Calculated properties

orthorhombic PtSi, at 3 GPa by PET-MAD-S 1.6 (machine-learned potential) (remark: without LO-TO splitting) => highest Γ-point phonon frequency 390 1/cm
Zn5Se2Te3 in I-4m2, tetragonal by PET-OMAD-S+D3(BJ) (machine-learned potential) (remark: without LO-TO splitting) => highest Γ-point phonon frequency 228 1/cm
purple gold (AuAl2) by EAM (force field) (remark: without LO-TO splitting) => highest Γ-point phonon frequency 191 1/cm
In2AlAs3 in Imm2, orthorhombic by DFT-PBEsol (remark: without LO-TO splitting) => highest Γ-point phonon frequency 338 1/cm
In2AsSb in P3m1, at 4.5 GPa by DFT (r2SCAN) (remark: without LO-TO splitting) => highest Γ-point phonon frequency 226 1/cm
Ga3PAs2 in P3m1, -0.75% biaxial strain in the (0001) plane by DFT-PBE (remark: without LO-TO splitting) => highest Γ-point phonon frequency 344 1/cm
WS2, 2D form, in-plane strain: +0.8%, biaxial by DFT-PBE (remark: without LO-TO splitting) => highest Γ-point phonon frequency 423 1/cm
FePd in Pm-3m by DFT (r2SCAN) (remark: not the ground state; without LO-TO splitting) => highest Γ-point phonon frequency 182 1/cm
Ta2O5 in Pbam, orthorhombic, -3% (001) biaxial strain by DFT-PBEsol (remark: without LO-TO splitting) => highest Γ-point phonon frequency 1034 1/cm
CuWO3 in Pm-3m, cubic by PET-OMat-S (machine-learned potential) (remark: without LO-TO splitting) => highest Γ-point phonon frequency 651 1/cm
Fe2CoPt3Ni2 in Pmmm by MACE-MPA-0 (machine-learned potential) (remark: without LO-TO splitting) => highest Γ-point phonon frequency 240 1/cm
Al8As7P in Pmm2, orthorhombic by DFT-PBEsol (remark: without LO-TO splitting) => highest Γ-point phonon frequency 415 1/cm
SrPbSn2O6 in I-42m, tetragonal by SevenNet-l3i5 (machine-learned potential) (remark: without LO-TO splitting) => highest Γ-point phonon frequency 697 1/cm
1T-SnSe2 in P-3m1, trigonal, strained +1.8% in shear between [1-100] and [0001] by r2SCAN+D3(BJ) (remark: without LO-TO splitting) => highest Γ-point phonon frequency 251 1/cm
YBiIn2O6 in P-3m1, trigonal by DFT-PBEsol (remark: without LO-TO splitting) => highest Γ-point phonon frequency 610 1/cm
TaZr2C2Si in P3m1 by PET-OMat-S (machine-learned potential) (remark: without LO-TO splitting) => highest Γ-point phonon frequency 624 1/cm
MoSSe in P-6m2, hexagonal, +1.5% (0001) biaxial strain by PBE+D3(BJ) (remark: without LO-TO splitting) => highest Γ-point phonon frequency 448 1/cm; vs observed: MoSSe (Janus 2H-type monolayer, P3m1): highest zone-centre phonon = 441 cm⁻¹ (monolayer, 298 K, Raman)
α-SrSi2 by DFT (r2SCAN) (remark: without LO-TO splitting) => highest Γ-point phonon frequency 408 1/cm
Si2GeSn in P-4m2, tetragonal, -2.4% (001) biaxial strain by DFT-PBE (remark: without LO-TO splitting) => highest Γ-point phonon frequency 380 1/cm
PbI4 in P-43m, cubic by DFT (LDA) (remark: without LO-TO splitting) => highest Γ-point phonon frequency 137 1/cm
Sn2GeSi in P-4m2, at 1.5 GPa by PBE+D3 (remark: without LO-TO splitting) => highest Γ-point phonon frequency 328 1/cm
YAlO3 in Imma, orthorhombic by PBEsol+D3(BJ)-ATM (remark: without LO-TO splitting) => highest Γ-point phonon frequency 776 1/cm
CuZn2AlSe4 in I-42m, tetragonal by PET-OMat-S (machine-learned potential) (remark: without LO-TO splitting) => highest Γ-point phonon frequency 336 1/cm
Si3Ge5 in Pmm2, orthorhombic by DFT (r2SCAN) (remark: without LO-TO splitting) => highest Γ-point phonon frequency 469 1/cm